Calculated properties

TaTiSi2 (P21/m) by SCAN -> D(E) averaged from about 0.2 eV below to about 0.2 eV above EF 0.501 states/eV per atom
Na2Y2Mn3O10 (I4/mmm) by r²SCAN -> maximum site-projected spin moment 2.750 μB
CaF2 (Fm-3m), +0.5% biaxial strain in the (111) plane by r²SCAN -> me* 0.56 m0
ZnSiN2 (P-6m2), at 6 GPa by r2SCAN+rVV10 -> lattice constant a 3.136 Å, c-axis lattice parameter 5.146 Å, theoretical density 4.603 g/cm³, mean distance to the closest neighbouring atom 1.811 Å, shortest Si–neighbor distance in the first coordination shell 1.811 Å, longest Si–neighbour distance in the first coordination sphere 1.811 Å
rock salt TiC, at 9 GPa by PET-OMat-S (machine-learned potential) -> average volume per atom 9.9 Å³/atom [experiment: TiC (Fm-3m) at ambient pressure: volume = 10.13 Å³/atom (diffraction)]
BiSbTe3, sheet by PET-OMAD-S+D3(BJ) (machine-learned potential) (remark: without LO-TO splitting) -> top zone-centre optical mode 180 cm-1
zinc blende GaBi by GGA-PBEsol (remark: without LO-TO splitting) -> top zone-centre optical mode 179 cm-1
Ta2MoIn (Fm-3m) by r²SCAN -> formation enthalpy 0.20 eV atom⁻¹
Ta3NbO10 (Pm) by LDA (remark: doubtful: it includes the strain energy of another functional's geometry) -> formation enthalpy -3.11 eV atom⁻¹
Ge7Si (Cmm2) by Tersoff (force field) -> average volume per atom 22.3 Å³/atom
orthorhombic As by optB88-vdW (remark: doubtful: it relaxed to a cell whose proportions differ from the given one's by over 8%) -> calculated Eg 0.06 eV [experiment: band gap = 0.29 eV (quoted from a scanning tunnelling study)]
YInN2 (P21/m) by LDA (remark: doubtful: it includes the strain energy of another functional's geometry) -> formation enthalpy -1.09 eV atom⁻¹